lanthanum zinc oxide La2ZnO4 (Cmce, #64) / MPB, on r2SCAN with the gap of HSE06 / min. pitch of two adjacent waveguides operating at 532 nm: 839 nm
stannite-type silver zinc tin sulfide / a photodiode's simulation (drift-diffusion, with HSE06's gap and carriers and r2SCAN's spectrum) / bandwidth-efficiency product: 0.00 GHz / quantum efficiency at a wavelength of 980 nm: 0.00 %
NiZnAl4 (P4/mcc), spin-orbit: if heavy / r2SCAN with the coupling to phonons / γ (r2SCAN, with SOC correction if any): 7.24 mJ/(mol K²)
MnPd2As (Fm-3m), (331) surface / r²SCAN / workfunction: 4.7 eV
Cs2IrOCl5 (I4mm, #107) / r²SCAN / volume per atom: 30 Å³ per atom
Y2GeAs (Cmcm, #63), (101) facet / r²SCAN / surface energy: 0.8 J m⁻²
Sr2Zn3Ge (Cm), wavelength: 1000, thickness: 10 / r2SCAN, for the best-conducting or the mean polarisation (remark: above a zero of ε1 at 0.82 eV that is too damped to count) / ħω_p of the lowest plasmon (most conductive polarisation or polarisation average): 11.52 eV
ScAlN2 (Pna21) / r2SCAN with independent particles and HSE06's gap, at long wavelengths / static birefringence Δn (IPA): 0.031 / static refractive index in the independent-particle approximation: 2.24
CdInSbTe (Pmn2_1, #31), temperature: 300 / HSE06 / phonon thermal conductivity in the direction of highest conductivity at 300 K from HSE06 Boltzmann transport calculations: 5.92 W/m·K / κ_L,avg (300 K, isotopically pure, BTE, HSE06): 5.64 W/m·K / four-phonon scattering fraction for heat-carrying phonons at 300 K (BTE, HSE06): 17.6 % / Λ_50 at 300 K (phonon BTE, HSE06): 186.0 nm / aa component of the lattice thermal conductivity tensor at 300 K (phonon Boltzmann equation, DFT-HSE06): 5.92 W/m·K / lattice thermal conductivity κ_b at 300 K from HSE06 BTE calculations: 5.12 W/m·K
magnesium scandium chromium sulfide Mg2Sc3CrS8 (R-3m, #166) / r²SCAN / ρ: 2.79 g/cm^3 / E_hull (compound itself excluded from the hull): 21 meV atom⁻¹ / E_coh: 4.88 eV atom⁻¹
CaZnOS (P63mc) / HSE06 / calculated minimum vertical gap between the valence and conduction bands: 3.96 eV / ρ: 3.65 g/cm^3 / E_hull (compound itself excluded from the hull): 3 meV atom⁻¹ [measured: optical gap 4.5 eV (the peak of the host exciton's band, not its onset, at 10 K, by luminescence excitation spectroscopy, on a powder), density 3.66 g/cm³ (hexagonal, calculated from lattice parameters)]
europium gadolinium sulfide EuGd3S4 (Pmmm, #47), temperature: 300, mass of: S, mass: 128.0 / Boltzmann equation in r2SCAN, with S's mass set to 128 (remark: without scattering by electrons or spins; metallic, and in good metals electrons carry most of the heat; the lattice part leaves out scattering by electrons, so may be too high) / orientation-averaged phonon thermal conductivity at 300 K from the Boltzmann transport equation using r²SCAN and a modified mass for one element: 20.23 W/m·K / maximum directional κ_L at 300 K from the r2SCAN phonon Boltzmann transport equation with one element's mass modified: 22.66 W/m·K / lowest directional κ_L at 300 K (r2SCAN, phonon BTE, mass of one element altered): 18.79 W/m·K / r2SCAN-BTE phonon thermal conductivity anisotropy factor (highest/lowest direction) at 300 K after changing the atomic mass of one element: 1.21 / direction-averaged κ_L at 300 K without isotope scattering (r2SCAN phonon BTE, modified atomic mass for one element): 21.22 W/m·K / r2SCAN phonon thermal conductivity in the a direction at 300 K from Boltzmann transport theory with one element's mass artificially altered: 19.23 W/m·K